DFT results

Task: estimate the transition-state theory on HSE06-D3(BJ)//r2SCAN+rVV10 result for the reaction [C5H7O2]* + Hf(OiPr)4 → OiPr* + [C5H7O2]Hf(OiPr)3 (Hf(OiPr)4 = tetraisopropoxohafnium) at a full inhibitor layer of acetylacetone (enol) (bound by Hacac + NH2* → C5H7O2* + NH3; 3.4 per nm²) on amorphous Si₃N₄ film surface with NH₂ and NH site densities of 4.3 and 4.3 nm⁻², respectively (10 Pa gas pressure, 1.16 nm² cell) (remark: not checked against measurements; crowded by its periodic images; from a constrained structure, not a true saddle; its edge-sharing tetrahedra may be unusually reactive; one patch of a glass that a learned potential made; the slab has a lower form; with estimated vibrations).
Answer: log k (base 10, k in s⁻¹) for the surface reaction from the adsorbed state at 250 °C -44.9

Q: What does rev-vdW-DF2 give for the CH₃C(CH)CHC(CH₂)CH₂* + O* → CH₃C(C)CHC(CH₂)CH₂* + OH* step on the (101̄5) surface of Ru?
A: The C-H bond length in the transition state (breaking bond) is 1.26 Å, the H···O distance in the TS geometry (bond making) is 1.35 Å, the imaginary frequency of the transition state (magnitude, rigid slab) is 1118 cm⁻¹, the transition-state net Bader charge of the adsorbate is -1.55 e and the zero-point energy correction to the forward activation energy is -0.18 eV.

Q: What does r2SCAN give for orthorhombic Mo₂C (axes a < c < b)?
A: The cell length a is 4.723 Å, the unit cell dimension b is 6.052 Å and the c-axis lattice parameter is 5.210 Å.
In the lab, it shows a = 4.737, b = 6.032, c = 5.202 Å (powder XRD, on the paper's own axes).

Task: estimate the LAK on r2SCAN geometries result for the nearest metal to an H on metal at an O vacancy holding two H (charge +2) in amorphous InGaZnO₄ (remark: such values missed their lab check; a learned potential made the glass; some sites include a lasting rearrangement of the glass).
Answer: largest magnitude of the ⁷¹Ga quadrupole coupling constant C_Q over 6 sites where the metal is Ga 23.4 MHz and standard deviation (1σ) of the magnitude of the ⁷¹Ga quadrupolar coupling constant C_Q over 6 sites where that atom is Ga 5.0 MHz

Q: What does PBE0-D3(BJ)/SMD//B3LYP-D4 with no outer waters give for the aqueous conversion of [YF3(OH)(H2O)2]⁻ (distorted octahedral, singlet) to [YF3(OH)(H2O)]⁻ (trigonal bipyramidal, singlet) (balanced by liquid water) (remark: not checked against measurements)?
A: The standard Gibbs energy difference (products − reactants) at 25 °C is 0.3 kJ mol⁻¹.

Task: estimate the CCSD(T)//ωB97X-D3(BJ) result for ion-pair production in the gas phase (e + MnH₂ → MnH⁺ + H⁻ + e) (remark: not checked against measurements).
Answer: thermodynamic threshold (T = 0 K) 9.32 eV

Task: estimate the PBEsol result for W substituting for Al at the Σ5 (210)[001] symmetric tilt grain boundary in L12 Al3Sc (one solute atom per 1.12 nm²) (remark: not checked against measurements).
Answer: Rice-Wang embrittlement energy per solute atom, signed negative for embrittlers and positive for cohesion enhancers, solute at its lowest-energy site on either fracture surface 0.51 eV

Q: What does RPBE on r2SCAN+rVV10 geometries give for single Mn atom on freestanding monolayer 1H-WSe₂ with an O_Se substitutional defect in the upper face (remark: not checked against measurements; assumes that the spin changes freely)?
A: The energy barrier for penetration through the sheet from above, measured from the landing site is 1.72 eV and the ΔE‡ for upward passage through the sheet, relative to the landing site on the lower face is 1.23 eV.